Simulation summary

NbWMo, (110) film, about 8 Å thick ({10-10} on the underlying hexagonal axes), with Ta for the outermost W
functional: PBEsol
mean distance to the nearest neighbour: 2.654 Å
height between the outermost atoms: 6.301 Å
distance from a replaced site to the nearest atom of the rest of the film: 2.621 Å

BiGaPt₂Zr₂ in I4̄2d
functional: MS0
remark: doubtful: it includes the strain energy of another functional's geometry
formation energy: -1.04 eV/atom

Bi₂CaO₆Sn in R3, point defect Ti(Sn), sublattice concentration 1/4
functional: LDA
substitution energy: -4.67 eV

AgCuZn₂ in R3̄m, (112̄0) slab, slab thickness = 6.9 Å
functional: r²SCAN
work function: 4.27 eV

TiNb5 in C2/m, Zr substituting for Ti, 1 in 4
functional: r²SCAN
substitution energy: 0.25 eV

La5P4As, (001) film, about 11 Å thick ({110} on the underlying cubic axes), with Ce for the outermost La
functional: r²SCAN
density of states within about 0.2 eV of the Fermi level: 0.333 states/eV per atom
spin polarisation near the Fermi level: 38.05 %
largest spin moment on one atom: 0.996 μB

Pd₂Y₃ in P4/mbm, (100) slab, slab thickness = 3.8 Å
functional: HISS
remark: doubtful: it includes the strain energy of another functional's geometry
surface energy: 1.24 J/m2

CuInMg₂Se₄ in Cm, point defect Zn(In), sublattice concentration 1/6
functional: r²SCAN
lattice constant a: 15.34 Å
lattice constant b: 4.124 Å
lattice constant c: 7.232 Å
mean distance from the doped site to its 4 nearest neighbours: 2.486 Å
change in volume per atom: -0.900 %

Au₅Pd₄ in Immm
functional: r2SCAN+SOC
remark: doubtful: it includes the strain energy of another functional's geometry
formation energy: -0.10 eV/atom

CuRu₂Sc₃ in P4/mmm, (110) slab, slab thickness = 9.1 Å
functional: vdW-DF-C09
remark: doubtful: it includes the strain energy of another functional's geometry
surface energy: 2.19 J/m2

CsS₂Sc in P6₃/mmc, (112̄0) slab, slab thickness = 9.6 Å
functional: HSE06
electron affinity: 1.58 eV

O₃S in P2₁/c
functional: r2SCAN+D3(BJ)
lattice constant b: 4.045 Å
β of the conventional cell: 110.0 °
expt.: a = 6.2, b = 4.06, c = 9.31 Å (X-ray diffraction, on the paper's own axes)

BiIMgSr in R3̄m, two-dimensional (2D) nanosheet, 1 layer thick
functional: rVV10
formation energy: -1.10 eV/atom

S₂SnSr in P2₁/m
functional: PBEsol+D3(BJ)
remark: doubtful: it includes the strain energy of another functional's geometry
formation energy: -1.58 eV/atom

chalcopyrite N₂SnZn, (110) slab, slab thickness = 6.7 Å
functional: AM05
electron affinity: 4.46 eV

F₂H₄HfK₂ in Amm2
functional: rSCAN
remark: doubtful: it includes the strain energy of another functional's geometry
formation energy: -1.52 eV/atom

Be6NiO8 in Fm-3m
functional: HSE06
formation energy: -2.01 eV/atom

Al₃PSb₂ in Pm, point defect Oᵢ[0], supercell size: 48 atoms
functional: r²SCAN
largest shift of a host atom: 0.404 Å

PtRh₄Ti₅ in P4/mmm, (110) slab, slab thickness = 6.1 Å
functional: HSEsol
density of states within about 0.2 eV of the Fermi level: 0.471 states/eV per atom

Ag₂Au₅In₃ in C2/c, (001) slab, slab thickness = 10.3 Å
functional: r²SCAN
distance between the film's outermost nuclei: 8.993 Å

Al₃Co₂Ni in P4/mmm, (101) slab, slab thickness = 10.7 Å
functional: LDA
remark: doubtful: it includes the strain energy of another functional's geometry
surface energy: 2.96 J/m2

GeNiPd₃Si₃ in Pm
functional: PET-OMat-S (machine-learned potential)
bulk modulus: 140 GPa

Cl₆In₂RbSc in R3, point defect Pb(In) (site 2 of 2), sublattice concentration 1/6
functional: PBEsol+SOC
remark: doubtful: the moment doesn't fit the electron count, so bands are partly filled on this k-mesh
net spin moment of the cell: 0.511 μB
largest spin moment on one atom: 0.159 μB
largest orbital moment on one atom, in size: 0.088 μB

AlLaLu₂O₆ in Pmn2₁
functional: HSE06
lattice constant a: 8.620 Å
lattice constant b: 5.569 Å
lattice constant c: 5.550 Å
density: 7.628 g/cm³
mean distance to the nearest neighbour: 1.977 Å
shortest distance between two atoms: 1.803 Å

O₈Pb₂Zr₃ in C2/m
functional: LC-ωPBE
calculated band gap: 9.56 eV

Al₅Ni₄Rh in P4/mmm, (110) slab, slab thickness = 8.2 Å
functional: PBEsol
calculated band gap: 0.00 eV

Al₂C₂Nb₃Zr in P3m1, (112̄0) slab, slab thickness = 4.7 Å
functional: r2SCAN+rVV10
work function: 3.69 eV

MnRh₂Sc in P4/mmm, point defect Ti(Sc), sublattice concentration 1/8
functional: PBEsol
substitution energy: 0.15 eV

Ga₅InS₆ in P3m1, point defect Cd(In), sublattice concentration 1/4
functional: r2SCAN+D3(BJ)
calculated widest gap near the Fermi level: 1.556 eV
calculated gap between filled and empty levels: 0.000 eV

Cd₂HgTe₄Zn in Pm, point defect V(Hg)[0], 32-atom supercell, elemental reference states
functional: r²SCAN
formation energy: 1.90 eV

CoCrP2 in P21/m, (010) surface, 6.1 Å film
functional: r²SCAN
remark: doubtful: it includes the strain energy of another functional's geometry
surface energy: 1.83 J/m2

Hf₂O₈TiZr in P4̄2m, point defect Nb(Ti), sublattice concentration 1/4
functional: SCAN+rVV10
remark: doubtful: it includes the strain energy of another functional's geometry
substitution energy: 2.28 eV